Relaxed structures from a DFT study of Sr on W's site in WO3 (P21/c)

They can include metastable forms and reference structures, such as a clean host or a free molecule. Learned potentials proposed many of the starting structures, and made any amorphous part.

A periodic cell (48 O, 1 Sr and 15 W atoms, charge +3, net moment 1 μB), relaxed in DD-RSH-CAM with forces of up to 0.24 eV/Å left:
64
Lattice="0 -10.3897 0 10.5708 0 0.0118 5.0934 -5.1948 7.7434" pbc="T T T"
O 6.667 -8.907 0.042
O 1.426 -3.675 0.032
O 6.506 -3.503 0.08
O 9.19 -1.655 0.083
O 3.98 -1.29 0.055
O 3.804 -6.774 0.157
O 3.241 -0.493 0.717
O 7.725 -5.397 1.538
Sr 1.196 -9.581 1.724
O 5.026 -5.057 1.715
W 6.531 -4.137 1.708
W 1.311 -3.865 1.733
O 9.353 -10.137 1.781
W 6.542 -8.92 1.759
O 10.37 -4.865 1.783
O 7.98 -10.478 1.858
O 5.336 -10.304 1.923
W 9.374 -6.566 1.879
O 2.433 -5.276 1.955
O 8.133 -7.896 2.056
O 5.457 -7.565 2.064
O 2.842 -2.596 2.103
O 10.865 -2.194 2.082
O 10.775 -7.461 2.189
O 8.049 -2.898 2.241
W 4.177 -11.798 2.337
O 2.899 -7.998 2.281
W 3.797 -6.547 2.317
W 9.184 -11.969 2.374
O 5.515 -2.491 2.436
O 9.076 -6.084 3.758
O 6.516 -4.333 3.798
O 3.73 -11.24 3.925
O 6.639 -9.16 3.872
O 11.815 -3.955 3.912
O 3.97 -6.264 4.019
O 9.235 -11.658 4.062
O 11.602 -9.537 4.123
O 4.954 -13.021 5.321
W 6.34 -3.713 5.426
W 9.098 -6.183 5.514
W 6.687 -9.018 5.595
W 11.961 -3.865 5.637
O 7.573 -12.842 5.721
O 12.979 -12.795 5.733
W 11.503 -9.044 5.742
O 5.049 -7.914 5.75
O 10.193 -7.848 5.68
O 12.887 -7.707 5.677
O 7.713 -7.553 5.717
O 10.304 -13.142 5.9
O 5.281 -10.439 5.912
O 10.595 -5.306 5.902
O 7.94 -4.953 5.937
W 14.398 -11.434 5.999
O 7.91 -10.264 5.956
O 13.248 -5.073 5.979
W 14.321 -6.723 6.12
O 5.365 -5.351 6.093
W 9.169 -11.809 6.217
O 13.169 -10.213 6.169
O 10.472 -10.517 6.281
O 5.65 -14.803 7.121
O 14.563 -11.926 7.74

A periodic cell (48 O, 1 Sr and 15 W atoms, charge +2), relaxed in DD-RSH-CAM with forces of up to 0.70 eV/Å left:
64
Lattice="0 -10.3897 0 10.5708 0 0.0118 5.0934 -5.1948 7.7434" pbc="T T T"
O 3.061 -9.798 0.028
O 9.514 -6.744 0.041
O 9.162 -1.661 0.019
O 3.873 -6.693 0.092
O 2.718 -10.648 1.023
Sr 11.479 -9.174 1.523
O 7.668 -5.304 1.535
W 6.449 -4.017 1.524
O 4.973 -4.971 1.643
O 7.887 -10.423 1.691
O 9.261 -10.088 1.677
W 6.461 -8.847 1.708
W 1.219 -3.828 1.681
O 5.257 -10.236 1.798
O 2.347 -5.241 1.818
O 10.241 -4.784 1.911
O 2.716 -2.616 1.989
W 4.06 -11.756 2.135
O 7.99 -7.803 2.114
O 5.355 -7.51 2.091
O 7.933 -2.832 2.143
O 10.737 -2.173 2.094
O 2.762 -7.856 2.231
W 9.085 -11.911 2.299
W 3.734 -6.463 2.261
O 5.435 -2.483 2.27
W 9.158 -6.357 2.373
O 10.584 -7.278 2.501
O 3.783 -11.373 3.788
O 6.567 -9.196 3.827
O 6.527 -4.365 3.82
O 11.815 -9.659 3.892
O 11.795 -3.959 3.862
O 9.027 -11.598 3.985
O 3.891 -6.12 3.959
O 8.834 -6.016 4.055
O 10.389 -7.926 5.387
O 5.09 -13.122 5.529
W 11.863 -9.172 5.512
W 6.466 -8.956 5.532
O 13.044 -7.803 5.519
W 6.412 -3.934 5.455
O 5.079 -7.815 5.599
W 11.736 -3.751 5.572
O 10.318 -13.053 5.69
O 13.066 -12.935 5.706
O 7.76 -7.717 5.741
O 7.682 -13.114 5.783
O 5.205 -10.445 5.868
O 10.515 -5.269 5.928
O 10.427 -10.47 6.043
O 7.743 -10.388 5.976
W 9.353 -6.623 6.041
O 13.08 -5.165 6.029
W 9.055 -11.607 6.144
W 14.479 -11.648 6.106
O 13.121 -10.406 6.132
W 14.335 -6.434 6.107
O 5.232 -5.221 6.227
O 7.79 -5.209 6.545
O 11.592 -8.746 7.613
O 11.666 -13.945 7.736
O 6.301 -8.869 7.715
O 9.477 -6.943 7.719

A periodic cell (48 O, 1 Sr and 15 W atoms, charge +1, net moment 1 μB), relaxed in DD-RSH-CAM with forces of up to 0.44 eV/Å left:
64
Lattice="0 -10.3897 0 10.5708 0 0.0118 5.0934 -5.1948 7.7434" pbc="T T T"
O 10.071 -8.137 0.046
O 1.434 -3.726 0.038
O 9.114 -1.564 0.042
O 6.873 -8.991 0.074
O 3.73 -6.876 0.105
O 4.17 -1.723 0.054
O 3.013 -10.435 1.479
O 5.099 -5.351 1.601
O 7.77 -5.333 1.576
W 6.361 -4.147 1.63
W 6.776 -8.98 1.797
W 1.454 -3.832 1.763
O 5.641 -10.621 1.878
O 8.39 -10.302 1.942
Sr 11.423 -9.633 1.852
O 2.481 -5.279 1.94
O 10.347 -4.797 1.928
W 4.147 -11.612 1.976
O 5.262 -7.97 1.996
O 10.703 -2.054 1.983
O 7.916 -7.718 2.229
W 3.775 -6.772 2.229
O 5.29 -2.787 2.236
O 7.869 -2.846 2.181
O 2.694 -2.604 2.157
O 2.556 -7.941 2.277
W 9.014 -1.566 2.332
O 10.44 -7.466 2.415
W 9.277 -6.208 2.394
O 6.536 -4.471 3.779
O 3.822 -11.316 3.85
O 6.57 -9.311 3.891
O 4.017 -6.433 3.92
O 11.706 -3.968 3.901
O 9.16 -11.735 4.054
O 11.681 -9.73 4.144
O 9.001 -5.939 4.091
O 5.028 -13.158 5.277
W 6.373 -3.925 5.394
O 10.281 -7.864 5.499
O 7.665 -13.107 5.628
W 3.828 -11.505 5.636
W 6.638 -9.116 5.613
O 12.991 -7.807 5.62
W 11.896 -3.905 5.616
O 13.043 -12.934 5.67
W 11.629 -9 5.687
O 7.752 -7.735 5.678
O 5.087 -7.953 5.8
O 13.128 -5.221 5.828
O 10.366 -13.18 5.934
O 5.251 -10.514 5.955
O 7.814 -10.437 5.961
W 14.464 -6.607 6.095
W 9.098 -6.348 6.124
O 5.2 -5.281 6.134
O 10.517 -5.29 6.093
W 9.166 -11.822 6.166
O 10.396 -10.551 6.223
O 13.17 -10.387 6.154
O 7.764 -5.178 6.284
O 5.831 -13.247 7.606
O 14.553 -12.122 7.706
O 11.566 -8.835 7.698

A periodic cell (48 O, 1 Sr and 15 W atoms), relaxed in DD-RSH-CAM with forces of up to 0.28 eV/Å left:
64
Lattice="0 -10.3897 0 10.5708 0 0.0118 5.0934 -5.1948 7.7434" pbc="T T T"
O 4.173 -1.645 0.022
O 9.29 -6.625 0.082
Sr 0.974 -9.279 1.467
O 4.955 -5.045 1.549
O 9.3 -10.109 1.562
O 7.659 -5.282 1.646
W 6.386 -4.008 1.564
O 2.851 -10.616 1.652
O 7.926 -10.461 1.683
W 6.475 -8.942 1.708
W 1.259 -3.91 1.679
O 2.327 -5.368 1.755
O 5.365 -10.324 1.889
O 10.269 -4.808 1.887
O 10.817 -2.209 2.029
O 7.989 -7.861 2.12
O 5.361 -7.572 2.054
O 2.788 -2.822 2.117
O 5.506 -2.488 2.15
O 2.775 -7.931 2.225
W 3.751 -6.551 2.205
O 8.017 -2.852 2.166
W 9.161 -1.551 2.231
W 3.949 -11.786 2.258
O 10.599 -7.315 2.335
W 9.15 -6.413 2.304
O 6.575 -9.231 3.84
O 6.396 -4.34 3.779
O 9.202 -11.525 3.902
O 11.657 -9.601 3.928
O 3.876 -6.178 3.895
O 11.799 -4.045 3.869
O 3.898 -11.578 4
O 8.92 -6.101 4.004
O 7.738 -13.013 5.374
W 6.444 -9 5.541
W 11.72 -9.047 5.525
O 10.222 -7.947 5.49
O 12.921 -7.731 5.464
W 6.638 -4.002 5.455
O 4.964 -7.969 5.568
W 11.763 -3.802 5.58
O 10.304 -13.132 5.668
O 12.998 -12.896 5.71
O 7.649 -7.692 5.747
O 5.019 -13.234 5.849
O 7.8 -10.38 5.929
O 5.244 -10.513 5.955
O 5.232 -5.391 6.04
O 10.522 -5.319 5.965
O 13.103 -5.155 6.007
W 9.081 -11.639 6.069
W 14.365 -11.546 6.128
O 10.466 -10.533 6.104
O 13.117 -10.283 6.069
W 9.209 -6.514 6.09
W 14.372 -6.455 6.05
O 7.823 -5.144 6.194
O 5.797 -13.49 7.015
O 11.616 -8.768 7.628
O 11.664 -14.035 7.725
O 8.895 -12.026 7.739
O 6.363 -8.887 7.714
O 14.274 -6.893 7.719

A periodic cell (48 O, 1 Sr and 15 W atoms, charge -1, net moment 1 μB), relaxed in DD-RSH-CAM with forces of up to 0.17 eV/Å left:
64
Lattice="0 -10.3897 0 10.5708 0 0.0118 5.0934 -5.1948 7.7434" pbc="T T T"
O 6.552 -9.03 0.009
O 3.778 -6.733 0.049
O 9.162 -1.535 0.036
O 3.928 -1.372 0.013
O 6.609 -3.608 0.131
O 3.014 -0.722 0.61
O 7.789 -5.54 1.622
O 9.971 -10.255 1.67
W 6.408 -9.077 1.735
O 5.142 -5.037 1.72
O 10.346 -5.039 1.725
W 11.67 -3.851 1.72
W 9.329 -6.798 1.841
O 4.907 -10.196 1.867
O 2.426 -5.247 1.921
O 7.445 -10.701 2.02
Sr 1.523 -9.52 1.965
O 8.144 -8.138 1.995
O 5.534 -7.58 2.044
W 6.759 -4.148 1.959
O 8.116 -2.886 2.132
O 2.784 -2.669 2.106
O 10.708 -2.389 2.083
W 4.086 -11.861 2.308
W 9.034 -11.578 2.255
O 3.096 -7.901 2.275
O 10.775 -7.55 2.304
W 3.838 -6.351 2.257
O 5.49 -2.43 2.373
O 9.057 -6.26 3.74
O 6.592 -4.274 3.78
O 3.675 -11.333 3.943
O 6.487 -9.195 3.881
O 11.772 -3.997 3.873
O 9.259 -11.42 3.977
O 3.978 -6.131 3.978
O 11.745 -9.525 4.342
O 4.896 -13.109 5.386
O 7.624 -12.751 5.448
W 9.09 -6.282 5.49
W 6.593 -9.031 5.604
W 11.872 -3.858 5.597
W 6.409 -14.033 5.733
O 12.886 -12.776 5.732
O 4.957 -7.978 5.733
O 7.614 -7.56 5.676
O 12.875 -7.577 5.701
O 10.258 -13.163 5.796
O 10.141 -7.877 5.79
O 10.562 -5.344 5.834
O 5.293 -10.542 5.916
O 7.888 -10.213 5.938
W 11.667 -8.872 5.938
O 7.941 -5.01 5.865
O 13.183 -5.026 5.939
W 14.396 -11.523 5.984
W 9.209 -11.709 6.115
W 14.518 -6.5 6.096
O 5.277 -5.33 6.059
O 10.495 -10.524 6.285
O 13.255 -10.236 6.253
O 6.443 -13.896 7.438
O 14.566 -12.094 7.729
O 6.411 -8.875 7.731

A periodic cell (48 O, 1 Sr and 15 W atoms, charge -2), relaxed in DD-RSH-CAM with forces of up to 0.16 eV/Å left:
64
Lattice="0 -10.3897 0 10.5708 0 0.0118 5.0934 -5.1948 7.7434" pbc="T T T"
O 9.279 -6.676 0.062
Sr 1.264 -8.987 1.377
O 2.616 -10.834 1.616
O 10.014 -10.326 1.58
O 7.731 -5.247 1.636
O 5.102 -4.936 1.58
W 6.554 -3.843 1.561
W 6.537 -9.236 1.721
W 1.277 -4.039 1.71
O 2.443 -5.412 1.809
O 10.329 -4.95 1.846
O 7.624 -10.603 1.923
O 5.045 -10.194 1.9
O 8.027 -7.955 2.109
O 5.566 -7.527 2.051
O 8.048 -2.749 2.094
O 5.496 -2.39 2.112
O 10.808 -2.429 2.125
W 9.318 -11.766 2.226
W 4.065 -6.529 2.245
O 2.853 -2.93 2.201
W 3.857 -11.824 2.271
W 9.08 -6.514 2.304
O 3.041 -7.889 2.351
O 10.582 -7.335 2.427
O 6.487 -4.258 3.777
O 11.781 -9.535 3.917
O 6.514 -9.245 3.89
O 4.118 -6.097 3.94
O 11.815 -4.111 3.916
O 3.837 -11.554 4.024
O 9.32 -11.454 3.955
O 8.847 -6.135 4.007
O 7.785 -12.96 5.403
O 12.972 -7.648 5.423
W 11.794 -8.976 5.505
O 10.24 -7.952 5.465
W 6.696 -3.953 5.454
W 6.463 -9.027 5.596
O 4.981 -7.983 5.641
W 11.787 -3.832 5.619
O 10.331 -13.144 5.702
O 12.977 -12.871 5.738
O 5.026 -13.207 5.768
O 7.642 -7.677 5.755
O 7.874 -10.343 5.926
O 10.556 -5.362 5.937
W 9.185 -11.593 6.045
O 5.282 -10.55 5.98
W 14.473 -6.409 6.043
O 13.195 -5.114 5.978
W 14.359 -11.542 6.113
O 10.571 -10.495 6.11
O 13.179 -10.217 6.091
W 9.207 -6.525 6.059
O 5.347 -5.355 6.087
O 7.899 -5.082 6.196
O 5.795 -13.396 6.946
O 11.706 -8.666 7.601
O 11.691 -14.212 7.723
O 8.998 -11.974 7.727
O 6.427 -8.955 7.731
O 9.247 -6.844 7.739
O 14.304 -6.848 7.692

A periodic cell (48 O, 1 Sr and 15 W atoms, charge -3, net moment 1 μB), relaxed in DD-RSH-CAM with forces of up to 0.18 eV/Å left:
64
Lattice="0 -10.3897 0 10.5708 0 0.0118 5.0934 -5.1948 7.7434" pbc="T T T"
O 3.775 -6.846 0.021
O 2.686 -10.765 1.464
O 9.637 -10.228 1.472
O 7.75 -5.301 1.59
O 5.044 -5.032 1.591
W 6.491 -9.035 1.669
W 1.244 -3.923 1.656
O 5.18 -10.212 1.794
O 2.371 -5.414 1.803
O 10.303 -4.831 1.768
O 7.657 -10.636 1.89
W 6.462 -3.999 1.919
Sr 11.648 -9.251 2.026
O 5.509 -7.536 1.956
O 10.853 -2.284 2.019
O 8.091 -7.972 2.081
O 2.848 -2.896 2.134
O 8.086 -2.799 2.123
O 5.488 -2.4 2.055
W 3.876 -11.781 2.173
W 9.214 -11.824 2.223
W 3.838 -6.536 2.179
W 9.131 -6.487 2.215
O 3.038 -8.024 2.342
O 10.7 -7.187 2.31
O 6.485 -4.215 3.703
O 6.541 -9.237 3.798
O 11.796 -4.061 3.833
O 9.349 -11.499 3.928
O 3.78 -11.39 3.876
O 4.019 -6.154 3.866
O 8.917 -6.141 3.91
O 11.743 -9.715 4.308
O 4.931 -13.129 5.399
O 7.692 -12.863 5.41
W 6.608 -9.132 5.521
O 10.236 -7.893 5.506
O 12.943 -7.621 5.53
O 5.023 -7.991 5.584
W 11.905 -3.923 5.557
O 10.323 -13.166 5.746
O 12.942 -12.834 5.661
O 7.661 -7.681 5.673
W 6.406 -14.079 5.776
O 7.907 -10.327 5.84
W 11.691 -8.903 5.844
O 5.324 -10.542 5.897
O 10.567 -5.304 5.889
O 13.208 -5.099 5.898
W 3.965 -6.585 6
W 9.098 -6.365 6.028
O 5.261 -5.344 6.023
O 7.863 -5.085 6.033
W 9.228 -11.77 6.082
W 14.393 -11.564 6.066
O 13.264 -10.243 6.2
O 10.457 -10.535 6.274
O 6.396 -13.796 7.449
O 11.773 -14.142 7.688
O 14.498 -11.976 7.748
O 6.466 -8.93 7.681
O 11.695 -8.778 7.711
O 14.338 -6.921 7.679
O 9.234 -6.781 7.69

A periodic cell (48 O, 1 Sr and 15 W atoms, charge -4), relaxed in DD-RSH-CAM with forces of up to 0.12 eV/Å left:
64
Lattice="0 -10.3897 0 10.5708 0 0.0118 5.0934 -5.1948 7.7434" pbc="T T T"
O 2.522 -10.898 1.433
O 9.861 -10.306 1.5
O 7.722 -5.286 1.611
O 5.048 -4.946 1.622
W 6.517 -9.24 1.702
W 1.276 -4.037 1.692
Sr 11.739 -9.096 1.801
O 2.396 -5.462 1.804
O 10.293 -4.889 1.83
W 6.498 -3.885 1.817
O 7.532 -10.648 1.944
O 4.978 -10.128 1.875
O 8.078 -8.008 2.014
O 5.584 -7.498 2.015
O 2.854 -2.951 2.145
O 8.082 -2.748 2.11
O 10.839 -2.385 2.095
O 5.447 -2.342 2.115
W 3.793 -11.771 2.198
W 9.308 -11.78 2.226
W 4.022 -6.573 2.223
W 9.061 -6.516 2.254
O 3.103 -8 2.379
O 10.629 -7.208 2.449
O 6.505 -4.165 3.727
O 6.556 -9.213 3.848
O 3.626 -11.372 3.895
O 9.374 -11.41 3.937
O 8.77 -6.191 3.941
O 4.064 -6.126 3.912
O 11.842 -4.094 3.871
O 11.751 -9.612 4.181
O 4.907 -13.086 5.325
O 7.737 -12.822 5.314
O 10.235 -7.896 5.526
O 12.965 -7.65 5.54
W 6.424 -14.03 5.616
W 6.571 -9.119 5.573
O 5.028 -7.973 5.615
W 11.866 -3.939 5.595
O 10.328 -13.158 5.713
O 12.931 -12.874 5.74
W 11.704 -8.917 5.746
O 7.645 -7.685 5.76
O 10.542 -5.328 5.83
O 5.275 -10.533 5.867
O 7.884 -10.33 5.901
O 13.191 -5.131 5.943
W 3.976 -6.525 6.018
W 9.06 -6.365 6.044
O 5.273 -5.305 6.048
W 9.228 -11.738 6.056
W 14.369 -11.584 6.065
O 7.869 -5.053 6.063
O 10.491 -10.514 6.228
O 13.194 -10.273 6.202
O 6.423 -13.665 7.302
O 11.684 -14.251 7.701
O 8.933 -12.037 7.739
O 14.525 -11.972 7.743
O 6.425 -8.984 7.707
O 11.684 -8.722 7.738
O 14.342 -6.895 7.689
O 9.254 -6.752 7.705

A periodic cell (48 O and 16 W atoms), relaxed in DD-RSH-CAM with forces of up to 0.31 eV/Å left:
64
Lattice="0 -10.3897 0 10.5708 0 0.0118 5.0934 -5.1948 7.7434" pbc="T T T"
O 3.963 -6.714 0.039
O 9.236 -6.671 0.048
O 3.946 -1.471 0.042
O 9.256 -1.511 0.045
W 1.232 -9.165 1.671
W 6.534 -9.182 1.678
W 1.25 -3.986 1.671
W 6.515 -3.973 1.681
O 2.517 -10.466 1.822
O 7.82 -10.48 1.849
O 5.129 -10.271 1.771
O 10.41 -10.271 1.767
O 2.53 -5.291 1.841
O 7.802 -5.267 1.828
O 5.12 -5.077 1.761
O 10.412 -5.074 1.775
O 5.407 -7.656 2.041
O 10.698 -2.462 2.046
O 2.715 -7.91 2.114
O 7.999 -7.899 2.107
O 10.677 -7.645 2.074
O 2.72 -2.711 2.101
O 8.004 -2.707 2.114
O 5.392 -2.445 2.07
W 3.894 -11.769 2.203
W 9.199 -11.787 2.209
W 3.908 -6.596 2.202
W 9.183 -6.576 2.207
O 6.491 -9.296 3.84
O 6.452 -4.077 3.846
O 11.778 -4.106 3.847
O 3.89 -11.503 3.907
O 9.24 -11.545 3.915
O 11.736 -9.282 3.853
O 3.95 -6.352 3.911
O 9.182 -6.309 3.912
O 7.661 -12.887 5.643
W 6.603 -9.135 5.555
W 11.72 -8.985 5.552
O 12.946 -7.692 5.65
W 11.889 -3.94 5.56
W 6.434 -3.788 5.553
O 10.291 -13.189 5.731
O 4.967 -13.146 5.675
O 12.952 -12.894 5.658
O 5.004 -7.997 5.728
O 10.252 -7.949 5.683
O 7.667 -7.7 5.654
O 7.893 -10.349 5.884
O 13.181 -5.15 5.892
O 7.857 -5.107 5.94
O 5.261 -10.54 5.968
O 10.553 -10.54 6.005
O 13.142 -10.299 5.958
O 5.272 -5.348 5.986
O 10.546 -5.341 5.977
W 9.25 -11.757 6.073
W 14.384 -11.588 6.086
W 14.537 -6.562 6.077
W 9.1 -6.393 6.08
O 11.742 -14.153 7.712
O 6.416 -14.097 7.714
O 6.457 -8.96 7.706
O 11.696 -8.902 7.718

A periodic cell (48 O, 1 Sr and 15 W atoms, charge +2), relaxed in r2SCAN with forces of up to 0.87 eV/Å left:
64
Lattice="0 -10.3897 0 10.5708 0 0.0118 5.0934 -5.1948 7.7434" pbc="T T T"
O 3.051 -9.778 0.038
O 9.165 -1.78 0.028
O 9.513 -6.868 0.067
O 3.892 -6.815 0.124
O 2.668 -10.695 1.058
O 9.253 -10.087 1.547
Sr 11.464 -9.125 1.488
O 7.631 -5.361 1.471
W 6.453 -4.01 1.525
O 7.837 -10.451 1.56
O 4.913 -4.907 1.577
O 5.209 -10.185 1.732
W 6.47 -8.821 1.71
O 2.287 -5.314 1.719
W 1.221 -3.817 1.667
O 10.197 -4.743 1.816
O 2.765 -2.669 2.074
W 4.072 -11.745 2.167
O 8.055 -7.845 2.195
O 5.42 -7.434 2.194
O 7.997 -2.896 2.232
O 10.78 -2.134 2.162
W 9.09 -11.894 2.309
O 2.818 -7.919 2.345
W 3.734 -6.456 2.273
O 5.505 -2.427 2.333
W 9.182 -6.343 2.372
O 10.677 -7.2 2.557
O 3.802 -11.293 3.839
O 6.585 -9.322 3.802
O 6.498 -4.457 3.78
O 11.801 -4.081 3.837
O 11.821 -9.738 3.881
O 9.008 -11.463 3.999
O 3.87 -5.996 3.973
O 8.866 -5.922 4.061
O 10.305 -8.007 5.343
O 4.973 -13.207 5.448
O 12.971 -7.723 5.441
W 6.383 -3.957 5.431
W 11.855 -9.172 5.509
W 6.454 -8.968 5.517
O 5.002 -7.874 5.497
O 10.22 -13.136 5.595
O 12.97 -12.833 5.624
O 7.687 -7.633 5.646
W 11.72 -3.764 5.56
O 7.595 -13.043 5.743
O 5.302 -10.529 5.946
W 9.336 -6.64 6.047
O 10.594 -5.342 6.009
W 14.476 -11.664 6.114
O 10.522 -10.55 6.125
O 7.828 -10.297 6.084
W 14.328 -6.444 6.116
O 13.126 -5.09 6.134
W 9.063 -11.625 6.163
O 13.214 -10.308 6.197
O 5.277 -5.277 6.302
O 7.845 -5.156 6.496
O 11.622 -8.657 7.607
O 11.654 -13.813 7.717
O 6.311 -8.743 7.686
O 9.425 -7.025 7.741

A periodic cell (48 O, 1 Sr and 15 W atoms, charge -3, atomic moments summing to 0.9 μB), relaxed in r2SCAN with forces of up to 0.11 eV/Å left:
64
Lattice="0 -10.3897 0 10.5708 0 0.0118 5.0934 -5.1948 7.7434" pbc="T T T"
O 3.808 -6.957 0.022
O 9.408 -6.859 0.023
O 2.578 -10.846 1.405
O 9.603 -10.203 1.375
O 7.679 -5.361 1.538
O 4.958 -4.969 1.55
O 7.592 -10.696 1.738
O 5.088 -10.141 1.743
W 6.522 -9.046 1.671
O 2.316 -5.484 1.698
O 10.249 -4.787 1.73
W 1.268 -3.928 1.654
W 6.44 -4 1.901
Sr 11.62 -9.238 1.98
O 5.561 -7.482 2.049
O 8.144 -8.011 2.138
O 10.89 -2.235 2.078
W 3.868 -11.753 2.173
W 9.214 -11.82 2.216
W 3.85 -6.564 2.182
W 9.152 -6.46 2.227
O 2.893 -2.946 2.18
O 8.139 -2.861 2.223
O 5.532 -2.343 2.163
O 3.066 -8.088 2.421
O 10.757 -7.14 2.409
O 6.476 -4.291 3.728
O 6.599 -9.364 3.784
O 11.839 -4.171 3.811
O 9.325 -11.364 3.93
O 3.74 -11.295 3.886
O 3.967 -6.063 3.874
O 8.893 -6.045 3.925
O 11.794 -9.758 4.282
O 4.853 -13.187 5.348
O 7.636 -12.783 5.337
W 6.614 -9.135 5.529
O 4.961 -8.059 5.473
O 10.169 -7.97 5.457
O 12.889 -7.557 5.491
O 10.256 -13.242 5.621
O 12.87 -12.756 5.604
O 7.59 -7.596 5.61
W 11.916 -3.933 5.558
W 6.403 -14.063 5.74
W 11.697 -8.912 5.828
O 5.388 -10.613 5.937
O 10.652 -5.389 5.941
O 7.99 -10.25 5.96
W 3.979 -6.6 6.002
W 9.103 -6.377 6.045
O 13.294 -5.031 5.994
W 9.248 -11.781 6.068
W 14.39 -11.573 6.073
O 5.351 -5.415 6.075
O 7.942 -4.999 6.125
O 10.568 -10.614 6.326
O 13.314 -10.17 6.272
O 6.369 -13.694 7.439
O 11.75 -14.026 7.665
O 6.448 -8.836 7.657
O 11.684 -8.678 7.737
O 14.361 -7.03 7.694
O 9.243 -6.878 7.716

A periodic cell (48 O, 1 Sr and 15 W atoms, charge +3, atomic moments summing to 0.8 μB), relaxed in r2SCAN with forces of up to 0.44 eV/Å left:
64
Lattice="0 -10.3897 0 10.5708 0 0.0118 5.0934 -5.1948 7.7434" pbc="T T T"
O 6.671 -8.765 0.018
O 6.52 -3.401 0.093
O 9.205 -1.776 0.1
O 3.939 -1.387 0.051
O 3.804 -6.898 0.176
O 3.111 -0.588 0.704
O 7.682 -5.451 1.463
O 7.918 -10.521 1.718
O 9.34 -10.137 1.656
O 4.965 -4.99 1.668
O 10.324 -4.823 1.683
W 6.532 -4.132 1.722
W 1.303 -3.86 1.718
O 5.249 -10.234 1.807
Sr 1.21 -9.595 1.768
W 6.534 -8.904 1.761
O 2.362 -5.357 1.847
W 9.381 -6.573 1.88
O 8.175 -7.933 2.147
O 10.924 -2.139 2.145
O 5.51 -7.488 2.159
O 10.84 -7.417 2.242
O 2.914 -2.698 2.179
W 4.184 -11.798 2.337
W 3.785 -6.547 2.327
O 8.124 -2.977 2.336
W 9.192 -11.959 2.379
O 2.951 -8.068 2.405
O 5.613 -2.409 2.488
O 9.097 -5.963 3.747
O 6.654 -9.3 3.841
O 6.496 -4.424 3.798
O 3.731 -11.15 3.922
O 11.83 -4.064 3.889
O 3.934 -6.132 4.031
O 9.22 -11.531 4.077
O 11.631 -9.64 4.162
O 4.867 -13.081 5.253
W 6.314 -3.721 5.428
W 9.1 -6.163 5.516
O 12.896 -12.701 5.647
W 6.689 -9.03 5.582
O 4.994 -7.96 5.634
O 10.111 -7.919 5.634
O 12.814 -7.615 5.622
O 7.633 -7.47 5.593
W 11.965 -3.869 5.637
O 7.491 -12.761 5.669
O 10.241 -13.21 5.807
W 11.503 -9.039 5.775
W 14.39 -11.437 5.993
O 5.353 -10.506 5.957
O 7.994 -10.184 6.044
O 10.675 -5.383 5.964
O 8.01 -4.854 5.987
W 14.324 -6.718 6.121
O 13.34 -4.983 6.077
W 9.176 -11.817 6.216
O 5.469 -5.464 6.177
O 13.238 -10.127 6.259
O 10.545 -10.584 6.387
O 5.61 -14.758 7.16
O 14.559 -12.042 7.734
O 6.521 -8.753 7.739

A periodic cell (48 O, 1 Sr and 15 W atoms, charge +2), relaxed in r2SCAN with forces of up to 0.55 eV/Å left:
64
Lattice="0 -10.3897 0 10.5708 0 0.0118 5.0934 -5.1948 7.7434" pbc="T T T"
O 3.086 -9.761 0.043
O 9.15 -1.785 0.022
O 9.492 -6.857 0.064
O 3.886 -6.806 0.127
O 2.639 -10.722 1.052
O 9.272 -10.093 1.535
Sr 11.479 -9.099 1.455
O 7.638 -5.361 1.476
W 6.457 -4.009 1.519
O 7.843 -10.449 1.574
O 4.923 -4.918 1.572
O 5.213 -10.194 1.736
W 6.473 -8.836 1.718
O 2.29 -5.322 1.734
W 1.22 -3.831 1.675
O 10.194 -4.747 1.805
O 2.768 -2.689 2.099
W 4.058 -11.752 2.166
O 8.063 -7.855 2.206
O 5.424 -7.442 2.197
O 7.993 -2.887 2.228
O 10.783 -2.144 2.167
W 9.1 -11.895 2.309
W 3.747 -6.461 2.28
O 5.5 -2.43 2.307
O 2.827 -7.92 2.367
W 9.179 -6.35 2.373
O 10.686 -7.188 2.546
O 3.809 -11.296 3.838
O 6.574 -9.324 3.809
O 6.506 -4.442 3.773
O 11.783 -4.085 3.844
O 11.814 -9.72 3.866
O 9.014 -11.471 4
O 3.894 -5.992 3.979
O 8.882 -5.921 4.066
O 4.939 -13.224 5.447
O 10.289 -8.02 5.351
O 12.955 -7.696 5.431
W 6.37 -3.952 5.419
W 11.856 -9.164 5.494
W 6.451 -8.967 5.521
O 4.988 -7.888 5.516
O 10.183 -13.168 5.607
O 12.94 -12.815 5.631
O 7.673 -7.619 5.639
W 11.706 -3.765 5.564
O 7.547 -13.012 5.762
O 5.315 -10.546 5.949
W 9.329 -6.64 6.041
O 10.619 -5.365 6.018
W 14.468 -11.662 6.104
O 10.544 -10.571 6.111
O 7.85 -10.28 6.077
W 14.325 -6.439 6.113
O 13.148 -5.069 6.133
W 9.068 -11.62 6.161
O 13.228 -10.284 6.175
O 5.299 -5.283 6.318
O 7.883 -5.11 6.489
O 11.624 -8.669 7.597
O 11.644 -13.82 7.723
O 6.331 -8.747 7.694
O 9.398 -7.02 7.74
